formula; space group; system; method; remark; result; measured
Ag₂GaAlS₄; I-4; cobalt on the gallium site, 1 out of 5; GGA-PBEsol; doubtful: the moment doesn't fit the electron count, so bands are partly filled on this k-mesh; "theoretical largest eigenvalue gap in the neighborhood of the Fermi level 0.403 eV; theoretical gap between the highest occupied and lowest unoccupied levels 0.000 eV"; -
breithauptite (nickel antimonide); -; (11-20) surface plane, 7.8 Å thick; r2SCAN+rVV10; doubtful: it includes the strain energy of another functional's geometry; E_surf 1.26 J/m²; -
Cu₃Co₃S₄Se₂; P3m1; chlorine on the selenium site (3-fold site), dopant: Cl, 16.7%; rVV10; doubtful; net spin magnetic moment per cell 4.59 μB; -
Au₅Bi; R32; -; LDA; -; E_form 0.09 eV per atom; -
gallium antimonide; I-4m2; tin on the gallium site, dopant: Sn, 25%; LDA; -; near-Fermi-level density of states (DOS, window half-width ≈ 0.4 eV) 0.452 states/eV per atom; -
AgCu7O4; P2/m; neutral Cu interstitial, 24-atom cell, from the pure elements; LDA; doubtful: it includes the strain energy of another functional's geometry; formation energy 1.43 eV; -
MnNi₂Ge₂; Cmcm; -; GGA-PBE; doubtful; near-Fermi-level density of states (DOS, window half-width ≈ 0.2 eV) 1.421 states/eV per atom; -
trigonal selenium; -; substitutional antimony impurity, 3.7% Sb-doped, under +1.6% (0001) epitaxial strain; GGA-PBEsol; -; "lattice parameter along the a axis 4.123 Å; c 5.090 Å; ⟨d⟩ from the doped site to its 2 NNs 2.671 Å; relative variation of the volume per atom 0.424 %"; -
rhombohedral bismuth(III) selenide; -; sheet, 2-layer-thick film; PBE+D3; -; theoretical E_g (direct) 0.510 eV; Bi2Se3 (tetradymite-type, 6 quintuple layers, R-3m): optical gap = 0.5 eV (few layers, film, 6 layers, optical absorption)
α-quartz silicon dioxide; P3₁21; -; SevenNet-l3i5 (machine-learned potential); -; E_form -2.79 eV per atom; formation enthalpy = -910.94 kJ/mol (alpha, 298 K)
β-gallium(III) oxide; C2/m; (100) surface plane, 18.2 Å thick; PBE0@PBE; -; theoretical bandgap energy 4.44 eV; bulk Ga2O3 (β, C2/m): optical gap = 4.7 eV (single crystal, (100) face, UV transmission)
rocksalt rubidium bromide; -; (110) surface plane, 14.5 Å thick; MACE-MPA-0 (machine-learned potential); -; E_surf 0.25 J/m²; -
Cd2PbBr6; -; sheet; r²SCAN; -; ionisation energy 7.24 eV; -
zincblende hafnium monocarbide; F-43m; (110) surface plane, 5.3 Å thick; GGA-PBE; -; workfunction 3.36 eV; HfC (Fm-3m): work function = 4.63 eV
Hf₃ZrTi₂N₆; Pm; -; PET-OMat-S (machine-learned potential); -; "polycrystalline shear modulus in the Voigt-Reuss-Hill approximation 139.3 GPa; Young's modulus (Voigt–Reuss–Hill average) 352.0 GPa; Γ-point frequency of the computational cell's topmost phonon branch 565.7 cm⁻¹; HfTiN₂–HfZrN₂ mixing energy (P2/m endmembers as reference) 10.49 meV per atom; Voigt-Reuss-Hill Poisson ratio ν_VRH 0.264; longitudinal wave velocity of the polycrystalline aggregate 6.580 km/s"; -
ordered In₀.₅Ga₀.₅Se; R3m; sheet, 2-layer-thick film; r2SCAN+D4; doubtful; ionisation energy 6.03 eV; -
AlSb; F-43m; (110) surface, 17.6 Å film; rSCAN; -; ionisation energy 5.12 eV; ionisation energy = 5.22 eV (single crystal, (110) face, 2e+17 carriers per cm³, 300 K, p-type, photoemission threshold)
LiMg₂Pt; Fm-3m; neutral vacant magnesium site, vs. pure elements, 32 atoms/cell; r2SCAN+rVV10; doubtful: it includes the strain energy of another functional's geometry; formation energy 1.34 eV; -
corundum-type thallic oxide; -; -; r²SCAN; -; "theoretical largest eigenvalue gap in the neighborhood of the Fermi level 0.257 eV; theoretical gap between the highest occupied and lowest unoccupied levels 0.000 eV"; Tl2O3 (Ia-3): band gap = 1.4 eV (degenerate n-type)
ordered InSe₀.₇₅S₀.₂₅; Cm; sheet, 2-layer-thick film; PBE+D3(BJ); doubtful; direction-averaged hole mass m_h (harmonic mean) 2.444 m0; -
cadmium sulphide; Imm2; +0.75% biaxial strain in the (110) plane; GGA-PBEsol; -; "lattice parameter along the a axis 4.095 Å; b-axis length 4.155 Å; c 5.877 Å"; -
ordered In₀.₅Ga₁.₅O₃; Cm; nitrogen on the oxygen site (site 1 of 6), dopant: N, 16.7%; GGA-PBEsol; -; "c 6.423 Å; ⟨d⟩ from the doped site to its 3 NNs 1.911 Å"; -
PaSO; F-43m; (110) surface plane, 6.3 Å thick; GGA-PBEsol; -; E_surf 0.37 J/m²; -
wurtzite zinc sulphide; -; phosphorus on the sulfur site, 1 out of 18; PET-OMAD-S (machine-learned potential); -; substitutional energy 2.01 eV; -
GaAl₅As₆; Pmm2; phosphorus on the arsenic site (site 1 of 4), 1 out of 12; rSCAN; doubtful: it includes the strain energy of another functional's geometry; substitutional energy -0.18 eV; -
titanium monosilicide; -; (010) film, thickness of about 8 Å, with substitution of the outermost Ti by W; GGA-PBEsol; -; workfunction 4.37 eV; -
titanium ditelluride; Fd-3m; (001) surface plane, 10.8 Å thick; GGA-PBEsol; -; E_surf 0.45 J/m²; -
Li2TaNbO6; R3; -; MACE-MPA-0 (machine-learned potential); -; mean atomic volume 11.7 A^3/atom; -
Ti₄C₃; C2/m; neutral vacant carbon site (5-fold site), biaxial ε_∥ = +3% on (10-10), 28 atoms/cell; GGA-PBEsol; -; near-Fermi-level density of states (DOS, window half-width ≈ 0.4 eV) 0.710 states/eV per atom; -
InAlB₂P₄; R3m; neutral vacant aluminum site, vs. pure elements, 32 atoms/cell; r²SCAN; -; formation energy 3.16 eV; -
ordered Cd₀.₈Zn₀.₂Te; Imm2; (100) surface plane, 9.2 Å thick; GGA-PBEsol; doubtful: it includes the strain energy of another functional's geometry; E_surf 0.31 J/m²; -
Ru₂PtNi; P4mm; (110) surface plane, 5.7 Å thick; WC; -; theoretical bandgap energy 0.00 eV; -